Calculated properties

We ran GGA-PBE on VPt3S8 (P2/m) (lattice fixed to that of VPt3Se8) and found that its net magnetic moment is 0.11 μB per atom. We ran PBE+U on Ag2Mn2B2O7 (P-31c) and found that its net magnetic moment is 0.61 μB per atom. We ran RPBE on CrPtS4 (P2/m) and found that its net magnetic moment is 0.40 μB per atom. When MnFe (P4/nmm) (ε_biax = +1.5% in the (001) plane) is calculated with DFT-LDA, the net magnetic moment is 1.44 μB per atom. When NiMgTi2O6 (R3) is calculated with PW91, the net magnetic moment is 0.20 μB per atom. When NiPt (R-3m) (lattice fixed to that of NiCu) is calculated with r²SCAN, the net magnetic moment is 0.46 μB per atom. In the lab, unstrained Ni0.5Pt0.5 (alloy, Fm-3m) shows a saturation moment per atom of 0.22 μB (average moment per atom). We ran DFT-LDA on RuCoNi (I4mm) and found that its net magnetic moment is 0.37 μB per atom. When TiW (P4/mmm) is calculated with revPBE (remark: doubtful), the net magnetic moment is 0.22 μB per atom. When L11 NiCu is calculated with LAK, the net magnetic moment is 0.30 μB per atom. We ran vdW-DF-cx on VSSe (P-3m1) (lattice fixed to that of TiSSe) and found that its net magnetic moment is 0.24 μB per atom. When Ti2AlRuO6 (R3) is calculated with GGA-PBEsol, the net magnetic moment is 0.08 μB per atom. We ran GGA-PBEsol on TiVO4 (I-4m2) (ε_biax = +1.5% in the (110) plane) and found that its net magnetic moment is 0.16 μB per atom.